Simulation summary

Formula  Symmetry  Case  Theory  Cell volume per atom [A^3/atom]  measured
intermetallic Zr5MnAl3  P6_3/mcm  -  DFT (r2SCAN)  19.6  -
Cd3ZnTe4 (cadmium zinc telluride)  P3m1  -  r2SCAN+rVV10  33.0  -
Ba4AcIn2SnO10  P4/mmm  -  DFT (r2SCAN)  17.0  -
Mg6ScHf5N12 (magnesium scandium hafnium nitride)  P2/m  -  DFT (r2SCAN)  11.2  -
ScCuAl2  Fm-3m  -  DFT (r2SCAN)  15.9  -
Ba5Hf3O12  P2/m  -  r2SCAN+rVV10  15.8  -
Ba5Nb6O18 (barium niobium oxide)  P4/mmm  -  DFT (r2SCAN)  13.9  -
Mg7PbAg16Ge8Se32  P-4  -  hybrid DFT (HSE06)  26.4  -
Na2TaAs2  Ibam  -  DFT (PBEsol)  25.3  -
LiPd4  I4/m  -  DFT (r2SCAN)  14.4  -
Cs5AgP2 (cesium silver phosphide)  P6_3/mmc  -  r2SCAN+rVV10  39.8  -
intermetallic Hf4Rh3Pt9  Pm-3m  -  DFT (r2SCAN)  15.8  -
CsBiO2 (cesium bismuth oxide)  C2/c  -  r2SCAN+rVV10  23.4  -
AcAsS  Pnma  -  DFT (r2SCAN)  26.7  -
Na2HfO3 (sodium hafnium oxide)  R-3  -  r2SCAN+rVV10  12.3  -
Rh2In3Sb (rhodium indium antimonide)  Pn-3m  -  DFT (r2SCAN)  21.1  -
SnZn7Cu16Ge8S32  P-4  -  r2SCANh  18.9  -
Ni2SeS  R3m  -  DFT (r2SCAN)  15.0  -
ZrSb2  Pnma  -  DFT (r2SCAN)  24.3  ZrSb2 (Pnnm): volume = 24.13 Å³/atom (diffraction)
NbV2Re6N6 (niobium vanadium rhenium nitride)  P6_3/mmc  -  DFT (r2SCAN)  10.6  -
WLaSbO6  P2_1/c  -  DFT (r2SCAN)  15.1  -
Mo2O8Te  P-1  -  r2SCAN+rVV10  13.8  -
ZrGaGe (zirconium gallium germanide)  Cmcm  -  DFT (r2SCAN)  18.3  -
YAlSe2 (yttrium aluminum selenide)  R-3m  -  r2SCAN+rVV10  25.9  -
perite (BiPbO2Cl)  -  -  DFT (r2SCAN)  19.7  volume = 19.49 Å³/atom (diffraction)
M-TaYO4  -  -  DFT (r2SCAN)  12.3  TaYO4 (P2/c): volume = 12.22 Å³/atom (diffraction)
intermetallic FeIr8  I4/mmm  -  DFT (r2SCAN)  14.0  -
Al2MgSi10O24  P1  -  DFT (r2SCAN)  18.4  -
ThZr2O6 (thorium zirconium oxide)  C2/m  -  hybrid DFT (HSE06)  14.6  -
AgBi8Sc7B16O48  P-1  -  r2SCANh  11.4  -
intermetallic La4Ni3Ir  Pm  -  DFT (r2SCAN)  23.2  -
TiWS (titanium tungsten sulfide)  P4/nmm  no spin  vdW-DF3-opt2  15.7  -